Formula; Space group; Case; Theory; Remark; Cell volume per atom [Å^3/atom]; measured
NaLiCdSnS3Se; #1; -; PBEsol; -; 25.1; -
AlSCl; #2; -; HSE06+D3; -; 25.3; -
Mg2GeO4; Fd-3m; -; rSCAN; -; 10.0; volume = 10.01 Å³/atom (diffraction)
Ti6AlSiC4; #187; -; r2SCAN+rVV10+SOC; -; 12.3; -
Al3As2Sb; P3m1; -; PBEsol; -; 25.0; -
LaScNi2Sn2; #164; P = 2 GPa; r2SCAN+SOC; -; 20.5; -
V2WSi2; #127; -; PBEsol; -; 13.2; -
magnesium boron nitride; #176; -; r²SCAN; -; 10.1; Mg3BN3 (P63/mmc): volume = 12.46 Å³/atom (diffraction)
Nb4InGa; #12; -; r²SCAN; -; 18.2; -
AgAuAl2; #99; -; EAM (force field); doubtful: it relaxed to a cell whose proportions differ from the given one's by over 8%; 17.4; -
BaSr2Zn; I4/mmm; -; HISS; -; 45.8; -
La2Ni3Ge; R-3m; -; PET-OMat-S (machine-learned potential); -; 17.6; -
Nb4WMo; #164; -; HSE06; -; 16.9; -
Ta3Sb2; #166; -; r2SCAN+SOC; -; 21.1; -
AgAuAl2O4; #187; under uniaxial strain of +3% in the [0001] direction; r²SCAN; -; 11.3; -
Mo3WO12; #8; -1.2% (001) biaxial strain; PET-MAD-S 1.6 (machine-learned potential); -; 14.0; -